At the r²SCAN level, ScAg2NaCl6 [R3] (remark: without LO-TO splitting) shows a highest phonon wavenumber at q = 0 (without LO–TO splitting) of 284 cm-1.
According to PET-OMat-S (machine-learned potential), CrYF6 [R-3] (biaxial ε∥ = -1.5%, (0001) plane) has a frequency of the lowest Γ-point optical mode (negative values denote imaginary frequencies) of 35.02 cm-1.
At the r²SCAN level, LiCuGa2Se4 [I-42m] shows an electron effective mass of 0.15 m_0.
At the HSE level, VZnAgSO3 [P1] shows a calculated band-gap energy of 2.52 eV.
According to GGA-PBEsol, Ga4P2AsSb [P-4m2] has a calculated band-gap energy of 0.44 eV.
At the GGA-PBEsol level, MgZr3Au2NiAl2 [Amm2] shows an atomic volume of 17.8 Å3/atom.
At the GGA-PBEsol level, Cd2MgSe3 [Cc] (remark: doubtful) shows an average electronic part of the relative permittivity of 6.468 and a long-wavelength refractive index n∞ averaged over polarisation directions of 2.543.
At the PBEsol+DMFT level, NiIr2La2 [C2/m] shows a largest lasting magnetic moment of any d shell in the paramagnetic regime of 0.105 μ_B, a maximum short-time (τ = 0) d-shell moment of 1.046 μ_B and a m*/m_band of 1.190.
According to GGA-PBEsol, CoPt4 [I4/m] has a total magnetic moment per atom of 0.57 μ_B/atom.
At the DFT-LDA level, HgZnCdSe3 [Cc] (remark: doubtful: it includes the strain energy of another functional's geometry) shows an enthalpy of formation of -0.45 eV atom⁻¹.
According to TPSS, WMo2Ti3Ge2Si [Amm2] has a density of states within about 0.4 eV of the Fermi energy of 0.755 states/eV per atom and a ΔH_mix relative to Ti3Mo3Ge2Si (P-62m) and Ti3W3Ge2Si (P-62m) of -0.873 meV/atom.
At the GGA-PBEsol level, cubic CdSe [F-43m] shows an atomic volume of 28.2 Å3/atom. When CdSe (P63mc) is measured, the volume is 28.05 Å³/atom (diffraction).
At the MS0 level, HfNb2RuN4 [P3m1] shows a density of states within about 0.2 eV of the Fermi energy of 0.278 states/eV per atom.
At the GGA-PBEsol level, Ni3Ti2ZrSi3 [P3m1] shows a compression modulus of 166 GPa.
According to MACE-MPA-0 (machine-learned potential), Sc2AsSe [R-3m] has an enthalpy of formation of -1.54 eV atom⁻¹.
According to HSE, Tl3SO4F [P-43m] (lattice parameters set to Cs3SO4F values) has an average nearest-neighbor distance of 2.149 Å and an average distance from the Tl site to its 6 nearest neighbors of 3.081 Å.
At the r²SCAN level, anhydrite (CaSO4) (remark: without LO-TO splitting) shows a highest phonon wavenumber at q = 0 (without LO–TO splitting) of 1152 cm-1. As measured, it has a highest zone-centre phonon of 1160 cm⁻¹ (Raman).
At the r²SCAN+rVV10 level, Fe2As [P4/nmm] shows a total magnetic moment per atom of 1.83 μ_B/atom.
According to r²SCAN+D3(BJ), AgMgCl3 [R-3] has an atomic volume of 21.9 Å3/atom.
At the GGA-PBEsol level, Cu2SO [Fmmm] shows a density of states within about 0.4 eV of the Fermi energy of 0.463 states/eV per atom and a maximum zone-centre vibrational frequency of the computational cell of 444.4 cm-1.
At the PET-OMat-S (machine-learned potential) level, AuPt2 [Immm] shows an enthalpy of formation of 0.07 eV atom⁻¹.
At the mBJ level, SiO2 [Ama2] shows a calculated band-gap energy of 9.18 eV. In experiments on SiO2 (hexagonal, P3121), the band gap is 8.9 eV (direct).
At the PET-OMat-S (machine-learned potential) level, Ir2Cd3 [P-3m1] shows an atomic volume of 20.0 Å3/atom.
According to r²SCAN, Pb2HfTiO6 [Cm] has a directional harmonic mean hole mass ⟨1/mh*⟩⁻¹ of 1.221 m_0, a modulus of rigidity (Hill average) of 52.99 GPa, a Young's modulus E in the Hill approximation of 138.6 GPa, a maximum zone-centre vibrational frequency of the computational cell of 797.2 cm-1, a ΔH_mix relative to PbHfO3 (Ima2) and PbTiO3 (Ima2) of 3.139 meV/atom and a ν_VRH of 0.308.
At the HSE level, Al2CO [R-3m] (biaxial ε∥ = +1%, (11-20) plane) (remark: without LO-TO splitting) shows a highest phonon wavenumber at q = 0 (without LO–TO splitting) of 774 cm-1.
According to GGA-PBEsol, InPt2Al [Pmm2] has an atomic volume of 18.2 Å3/atom.
At the WC level, full-Heusler SnCo2Ti shows a total magnetic moment per atom of 0.50 μ_B/atom. Experimentally, SnCo2Ti (Fm-3m) has a saturation moment per atom of 0.4925 μB (L2_1 Heusler, 5 K, SQUID magnetometry).
According to CAM-B3LYP+SOC, KAg2PSe4 [I-42m] (on the lattice of KAg2PS4) has a calculated direct band gap of 4.934 eV.
At the GGA-PBEsol level, ZnMgSe2 [R3m] (biaxial ε∥ = -2.4%, (0001) plane) shows an atomic volume of 23.4 Å3/atom.
At the PBEsol+SOC level, CuY2Lu [P4/mmm] shows a density of states within about 0.2 eV of the Fermi energy of 1.477 states/eV per atom and a mean Fermi speed of 2.343 10⁵ m/s.
At the SOGGA11 level, PbSnSeTe [P21/m] shows an atomic volume of 29.3 Å3/atom.
At the DFT-LDA level, AlBiO3 [C2/m] (-1% biaxial strain in the (001) plane) shows an atomic volume of 11.7 Å3/atom.